Calculated properties

formula  symmetry  system  theory  remark  result  lab value
Hf3Ti4C2N5  R3m  -  HSE12  -  density of states within about 0.4 eV of the Fermi level 0.235 states/eV per atom  -
hexagonal Fe6Ge2P  P-62m, #189  (10-10) facet, 10.9 Å thin film  r²SCAN  -  calculated band gap 0.00 eV  -
rhombohedral Bi2Se2Te  R3m, #160  sheet, 2-layer-thick film  HSE06+D3  -  mean distance to the nearest neighbour 2.961 Å; height between the outermost atoms 17.13 Å; mean spacing of the layers 10.06 Å  -
orthorhombic Ga2BN2P  Imm2, #44  (100) facet, 6.4 Å thin film  HSE  -  surface energy 1.14 J/m2  -
tetragonal ZrPtIn5  P4/mmm, #123  neutral indium self-interstitial, 28 atoms/cell  HSE  -  density of states within about 0.4 eV of the Fermi level 0.395 states/eV per atom  -
monoclinic Sc6N5  C2/m, #12  neutral vacant nitrogen site (site 3 of 3), 33 atoms/cell  optB86b-vdW  -  density of states within about 0.4 eV of the Fermi level 0.298 states/eV per atom  -
FePt2Ni  P4/mmm  neutral Fe-on-Pt antisite, 32-atom cell  r²SCAN  -  density of states within about 0.4 eV of the Fermi level 0.620 states/eV per atom; spin polarisation near the Fermi level -57.50 %; net spin moment of the cell 43.46 μB; largest spin moment on one atom 3.439 μB  -
rhombohedral Pd20Te7  R-3, #148  -  HSE  -  density of states within about 0.4 eV of the Fermi level 0.329 states/eV per atom  -
tetragonal K2HgGeSe4  I-42m, #121  (100) facet, 15.9 Å thin film  r2SCAN+SOC  -  ionization potential 5.68 eV  -
monoclinic CaPb2SnTe4  P2/m, #10  neutral vacant tellurium site (next to 1 Ca, 3 Pb and 2 Sn), 32-atom cell, μi = μi(pure element)  r²SCAN  -  formation energy 2.45 eV  -
YNi2Cu4  -  (101) film, approximately 8 Å thick, indexed in the ordered unit cell, with Pd on the outermost Cu sites  HSE03  -  calculated band gap 0.00 eV  -
B19 TiPt  Pmma  -  r²SCAN  -  lattice constant a 4.607 Å; lattice constant b 2.764 Å; lattice constant c 4.853 Å  a = 4.55 Å (powder, X-ray diffraction, on the paper's own axes)
tetragonal RbGdTe4  P4/nbm, #125  (100) facet, 10.1 Å thin film  GGA-PBEsol  -  ionization potential 4.59 eV  -
orthorhombic Ca2SnO4  Pbam, #55  (100) facet, 5.7 Å thin film  HSE  -  ionization potential 6.16 eV  -
tetragonal Sr2CuFeO3S  P4/nmm, #129  yttrium replacing strontium (9-fold site), 12.5% Y doping  HSE  -  net spin moment of the cell 19 μB; largest spin moment on one atom 4.047 μB  -
Cs2Ag2ZrS3Se  P1  neutral Zr-on-Ag antisite (site 2 of 2), 36-atom cell  r²SCAN  -  net spin moment of the cell 1 μB; largest spin moment on one atom 0.212 μB  -
triclinic K2Mg2CuAgSe4  P-1, #2  -  PET-OMat-S (machine-learned potential)  -  bulk modulus 18 GPa  -
LaIr2GeP  Cmme  -  r²SCAN  -  density of states within about 0.4 eV of the Fermi level 0.492 states/eV per atom  -
triclinic NaSO4  P-1, #2  (001) facet, 17.3 Å thin film  PET-OMAD-S (machine-learned potential)  -  surface energy 0.21 J/m2  -
monoclinic ordered In0.8Ga0.2As0.8Sb0.2  Cm, #8  -  DFT-LDA  -  calculated gap between filled and empty levels 0.000 eV  -
monoclinic PdNi3N  Cm, #8  neutral vacant nickel site (site 2 of 4), 30-atom cell, μi = μi(pure element)  r²SCAN  -  formation energy 1.39 eV  -
tetragonal ScZrTe  P4/nmm, #129  (100) facet, 12.2 Å thin film  r²SCAN  -  work function 3.42 eV  -
tetragonal Mg3Ru  I4/mmm, #139  -  GGA-PBEsol  -  density of states within about 0.2 eV of the Fermi level 0.668 states/eV per atom  -
Hf2GaN  R3m  (11-20) surface, 4.8 Å film  GGA-PBEsol  -  surface energy 2.09 J/m2  -
InGa7Te2Se6  P1  neutral Se-on-Te antisite (next to 1 Ga and 2 In), 32-atom cell, from the pure elements  r2SCAN+D3(BJ)  doubtful: it includes the strain energy of another functional's geometry  formation energy -0.60 eV  -
orthorhombic La2PtCuGe4  Amm2, #38  -  HSE  -  calculated band gap 0.00 eV  -
Hf2ZnSi  -  (010) film, approximately 9 Å thick, indexed in the ordered unit cell, with Cd on the outermost Zn sites  GGA-PBEsol  -  mean distance to the nearest neighbour 2.594 Å; height between the outermost atoms 8.543 Å; distance from a replaced site to the nearest atom of the rest of the film 2.814 Å  -
tetragonal Nb14VSn  P4/mmm, #123  -  GGA-PBEsol  -  density of states within about 0.4 eV of the Fermi level 1.144 states/eV per atom  -
monoclinic ordered GaP0.2As0.6Sb0.2  Cm, #8  (010) facet, 8.1 Å thin film  DFT-LDA  -  electron affinity 4.09 eV  -
tetragonal MgIn2Se4  I-42m, #121  (101) facet, 15.5 Å thin film  r²SCAN  -  ionization potential 6.17 eV  -
Zr3PtPd2Zn3  P-62m  -  GGA-PBEsol  -  bulk modulus 145 GPa  -
hexagonal CuF3  P6322, #182  cadmium replacing copper, 1/6 substitution  B3PW91  -  calculated widest gap near the Fermi level 1.452 eV; calculated gap between filled and empty levels 0.000 eV; net spin moment of the cell 0.997 μB; largest spin moment on one atom 1.147 μB  -